Computed values

orthorhombic SrCu$_2$O$_3$ (space group Cmmm, #65) was studied in r²SCAN, where its largest local moment equals 0.51 Bohr magnetons, its magnetization equals 0.00 T and its energy of the lowest non-ferromagnetic order relative to the ferromagnetic state equals -105 meV per magnetic atom.

Within r2SCAN+rVV10, BaB4S7 (space group Pmn21) is found to have a total magnetic moment per atom of 0.00 μB per atom.

Within Boltzmann equation in PET-OMat, on a structure that the potential relaxed and DFT didn't, with Ge's mass set to 58.7, rhombohedral MgNiGe$_3$O$_8$ (space group R$\bar{3}$m, #166) (temperature: 300, mass of: Ge, mass: 58.7) is found to have a mean phonon thermal conductivity at 300 K from ML-potential Boltzmann transport with mass substitution on one element of 10.72 W/mK, a maximum directional κ$_{lat}$ at T = 300 K from the phonon BTE with an ML potential and an artificial mass for one element of 13.77 W/mK, a lowest directional κ$_L$ at 300 K from the phonon Boltzmann transport equation using a machine-learning interatomic potential, with one element's mass modified of 4.62 W/mK, a MLIP-BTE phonon thermal conductivity anisotropy factor (highest/lowest direction) at 300 K with one element's atomic mass modified of 2.98, an average κ$_L$ at 300 K without isotope scattering (MLIP, BTE, one element's mass altered) of 10.92 W/mK and a mean relative phonon linewidth at 300 K (BTE, machine-learning potential, one element's mass changed) of 2.07 %.

tetragonal Sr$_2$Nb$_5$O$_9$ (space group P4/mmm, #123) (temperature: 300) was studied in PET-MAD, anharmonic (SCPH), static frequency at 300 K, on a structure that the potential relaxed and DFT didn't, where its lowest static optical phonon frequency at Γ (SCPH, ML potential, 300 K) equals 67 1/cm.

The (221) surface of tetragonal Nb$_4$NiSi (space group P4/mcc, #124) (no spin) was studied in r²SCAN, where its surface energy γ equals 2.67 J m⁻².

double perovskite strontium copper tellurate was studied in r²SCAN, where its enthalpy of formation equals -2.02 eV/atom.

tetragonal BaLa$_2$Cu$_2$O$_6$ (space group I4/mmm, #139) was studied in r2SCAN+U, where its largest local moment equals 0.58 Bohr magnetons, its magnetization equals 0.00 T and its energy of the lowest non-ferromagnetic order relative to the ferromagnetic state equals -171 meV per magnetic atom.

Within HSE, monoclinic AgCdGaTe$_3$ (space group Cc, #9) is found to have a calculated band-gap energy of 1.11 eV.

Within HSE, trigonal BaSr$_2$O$_3$ (space group P$\bar{3}$m1, #164) is found to have a calculated minimum direct energy gap of 4.17 eV, a calculated band gap including spin-orbit coupling of 4.12 eV, a mass per unit volume of 5.42 g/cm³ and an energy relative to competing phases of 20 meV atom⁻¹.

rhombohedral CuFeO$_3$ (space group R$\bar{3}$, #148) was studied in r2SCAN+U, where its mass per unit volume equals 5.70 g/cm³ and its energy relative to competing phases equals 32 meV atom⁻¹.

Within r²SCAN, the (01-18) surface of Sr3V2O8 (space group R-3m) is found to have a surface energy γ of 0.81 J m⁻².

triclinic ordered Ga$_{1.5}$Al$_{0.5}$O$_3$ (space group P$\bar{1}$, #2) was studied in HSE, where its calculated minimum direct energy gap equals 4.66 eV. As measured, Ga1.5Al0.5O3 (alloy, monoclinic beta, C2/m) has a band gap of 5.15 eV (film, XPS energy loss onset).

The (20$\bar{1}$) surface of monoclinic Ca$_3$RhGa$_3$ (space group C2/m, #12) was studied in r²SCAN, where its surface energy γ equals 0.57 J m⁻².

Within derived from HSE06, and from the Bethe-Salpeter equation (on r2SCAN's bands, from G0W0's gap), with any spin-orbit correction, rhombohedral Sr$_{14}$Sn$_3$As$_{12}$ (space group R3, #146) is found to have an optical gap (first bright exciton, SOC-corrected) of 1.63 eV.

CsLuS2 (space group P63/mmc) was studied in r²SCAN, where its mass per unit volume equals 5.56 g/cm³, its energy relative to competing phases equals -67 meV atom⁻¹ and its cohesive energy (E$_{coh}$) equals 4.82 eV/atom.

tetragonal Cu$_3$AsO$_4$ (space group I$\bar{4}$2m, #121) was studied in Meep, on r2SCAN, where its WGP ER (λ = 248 nm) equals 9.5 dB and its wire-grid polarizer transmittance at 248 nm equals 61 %.

Within Boltzmann equation in PET-MAD, on a structure that the potential relaxed and DFT didn't, with S's mass set to 244, trigonal lanthanum oxysulfide (La$_2$O$_2$S) (space group P$\bar{3}$m1, #164) (temperature: 300, mass of: S, mass: 244.0) is found to have a mean phonon thermal conductivity at 300 K from ML-potential Boltzmann transport with mass substitution on one element of 6.12 W/mK, a maximum directional κ$_{lat}$ at T = 300 K from the phonon BTE with an ML potential and an artificial mass for one element of 6.43 W/mK, a lowest directional κ$_L$ at 300 K from the phonon Boltzmann transport equation using a machine-learning interatomic potential, with one element's mass modified of 5.50 W/mK, a MLIP-BTE phonon thermal conductivity anisotropy factor (highest/lowest direction) at 300 K with one element's atomic mass modified of 1.17, an average κ$_L$ at 300 K without isotope scattering (MLIP, BTE, one element's mass altered) of 6.22 W/mK and a mean relative phonon linewidth at 300 K (BTE, machine-learning potential, one element's mass changed) of 1.86 %.

Within r2SCAN+U, tetragonal CaCrSi$_4$O$_{10}$ (space group P4/ncc, #130) is found to have a mass per unit volume of 2.93 g/cm³ and an energy relative to competing phases of 24 meV atom⁻¹.

YSc2Zn (space group Pnma) was studied in r²SCAN, where its bulk elastic modulus equals 53 GPa.

hexagonal NaZn$_4$Sb$_3$ (space group P6$_3$/mmc, #194) was studied in r2SCAN+rVV10 (remark: only rough, in a semimetal), where its ω$_p$,mid/ω$_p$,max (principal values) equals 1.

Within the Boltzmann equation for a metal (on r2SCAN's electron-phonon coupling, with PBEsol's spin-orbit correction), orthorhombic CsPd$_2$Sb (space group Pmmn, #59) is found to have an electron mean free path at 300 K of 12.7 nm, a phonon-limited electrical resistivity at 300 K (r2SCAN, including any spin-orbit correction) of 23.14 uOhm cm, a r2SCAN resistivity of a square wire of width 8 nm at 300 K, including any spin-orbit correction of 20.4 uOhm cm, a Drude momentum relaxation time of electrons at 300 K in r2SCAN, with any spin-orbit coupling correction included of 16.2 fs, a r2SCAN electrical resistivity anisotropy ratio (max/min, including any SOC correction) of 82.09 and a r2SCAN electron-phonon resistivity at 300 K in the lowest-resistivity direction, including any SOC correction of 12.11 uOhm cm.

Within r²SCAN, orthorhombic V$_5$B$_6$ (space group Cmmm, #65) is found to have a shear modulus of elasticity of 249 GPa and a tensile modulus of 582 GPa.

Within r²SCAN, orthorhombic Ba$_8$Pt$_5$ (space group Amm2, #38) is found to have an ω$_p$,mid/ω$_p$,max (principal values) of 0.88, a planar-surface α$_s$ of 55 %, a daylight transmittance at a film thickness of 10 nm of 59 %, a LSPR quality factor −ε′/ε″ (λ = 633 nm) of 0.02, an optical reflectance for 633 nm light of 35 % and a variation of reflectance R with polarisation at 633 nm of 9 points.

tetragonal CdNi$_2$O$_4$ (space group I4$_1$/amd, #141) was studied in r2SCAN+U, where its total magnetic moment per atom equals 0.29 μB per atom.